hexagonal Sn4Ru6YLa (P6/mmm) | r²SCAN (remark: doubtful: it includes the strain energy of another functional's geometry) | heat of formation: -0.18 eV per atom
HfTiCr2N4 (P2/m) | SCAN (remark: doubtful) | calculated VBM–CBM gap: 0.00 eV
4H-gold | PET-OMat-S (machine-learned potential) | mean atomic volume: 18.0 Å^3/atom [experiment: Au (Fm-3m): volume = 16.96 Å³/atom (diffraction)]
orthorhombic In7P5As2 (Imm2), Imm2 order with 29% unlike pairs | HSE06+D3(BJ) | calculated minimum direct energy gap: 1.050 eV
hexagonal beryllium fluoride (P6222) | PBE | calculated minimum direct energy gap: 8.149 eV
rhombohedral NdOF (R-3m), -4.5% biaxial strain in the (0001) plane | CHGNet 0.3.0 (machine-learned potential) | energy relative to the unstrained structure: 36.58 meV atom⁻¹ | average in-plane stress (σ_xx + σ_yy)/2 (tensile > 0): -9.179 GPa
zinc-blende GaSb (F-43m) | SevenNet-0 (machine-learned potential) | mean atomic volume: 30.0 Å^3/atom
2H-tantalum disulfide (P63/mmc) | vdW-DF-C09 | electronic DOS in a window of about ±0.2 eV centered on the Fermi energy: 0.766 states/eV per atom